Computed values

Task: estimate the HSE06 result for barium monosulfide (space group Pm3̄m).
Answer: calculated electronic band gap 2.5 eV
As measured, BaS (NaCl type, Fm-3m) has a band gap of 3.81 eV (single crystal, 2 K, indirect, X conduction band to Gamma valence band).

Task: estimate the r²SCANh result for BaPtO3 (space group Cmcm).
Answer: calculated electronic band gap 2.0 eV

Q: What does r2SCAN give for FeCo₃Ni₂ (space group Cmmm)?
A: The length of lattice vector a is 3.441 Å, the lattice parameter b is 10.53 Å, the lattice parameter c is 3.602 Å, the ρ is 8.907 g cm⁻³ and the average nearest-neighbor distance is 2.435 Å.

Q: What does HISS+SOC give for C₄Br₄S₃ (space group P1̄)?
A: The calculated electronic band gap is 2.9 eV.

Task: estimate the LDA result for Sc₃WN₄ (space group P2/c) (remark: doubtful: it includes the strain energy of another functional's geometry).
Answer: ΔEf -2.2 eV atom⁻¹

Task: estimate the PBEsol result for YSc₂AlN₄ (space group Cm).
Answer: Hill shear modulus 122.3 GPa, VRH-averaged elastic modulus E 300.3 GPa, Hill-averaged Poisson ratio 0.228, longitudinal wave velocity of the polycrystalline aggregate 8.527 km/s and transverse sound velocity vt of the polycrystalline aggregate 5.063 km/s

Task: estimate the r2SCAN result for Hg₃ZnS₂Se₂ (space group Cmm2).
Answer: E_onset (α = 10 μm⁻¹) 1.931 eV, 589 nm reflectivity 28.55 %, 589 nm refractive index 3.174, 193 nm refractive index 2.026 and imaginary refractive index (193 nm) 1.399

Task: estimate the r²SCAN+rVV10 result for Ge3Si3C4 (space group R3m).
Answer: length of lattice vector a 2.912 Å, lattice parameter c 53.62 Å, ρ 4.430 g cm⁻³, average nearest-neighbor distance 1.975 Å, minimum distance from C to its nearest neighbors 1.753 Å and longest C–X distance (X = first-shell neighbor) 1.977 Å

Task: estimate the CHGNet 0.3.0 (machine-learned potential) result for Ca₆TaSO₇ (space group F4̄3m) (remark: without LO-TO splitting).
Answer: highest phonon wavenumber at q = 0 (without LO–TO splitting) 475 cm-1

Task: estimate the r²SCAN+D3(BJ) result for tellurium(IV) oxide (space group Aea2).
Answer: V/N 14 Å3/atom
Experimentally, TeO2 (P41212) has a volume of 14.66 Å³/atom (diffraction).

Q: What does WC give for Mn₂MoS₄Se₂ (space group P3m1) (remark: doubtful: it includes the strain energy of another functional's geometry)?
A: The ΔEf is -0.6 eV atom⁻¹.

Task: estimate the PBEsol result for Zn2SiO4-V (space group Imma) (-3.6% biaxial strain in the (100) plane).
Answer: orientationally averaged effective hole mass (harmonic average) 1.155 m_e, strain energy per atom 26.03 meV per atom and mean in-plane stress σ∥ (positive = tensile) -11.77 GPa

Q: What does HSE06 give for Mg₂ZnBN₃ (space group P6₃/mmc)?
A: The calculated electronic band gap is 2.1 eV.

Task: estimate the HSE06 result for cubic strontium ferrate(IV) (+1% (111) biaxial strain).
Answer: calculated electronic band gap 0.0 eV
Measurements on SrFeO3 (Pm-3m) find a band gap of 0.0 eV (film, ellipsometry).

Q: What does r²SCAN+D3(BJ)-ATM give for C₂₂H₃₂Te₄ (space group P1̄) (remark: without LO-TO splitting)?
A: The highest phonon wavenumber at q = 0 (without LO–TO splitting) is 3111 cm-1.

Task: estimate the HSE06 result for BaSiS₃ (space group C2/m).
Answer: average S-site bond length (first coordination sphere) 2.121 Å